C7H6ClNO5 (P21): theory against experiment

Volume. Calculations give 9.78 Å³/atom with r2SCAN+rVV10. In the lab it is 10.40 Å³/atom (120 K, diffraction).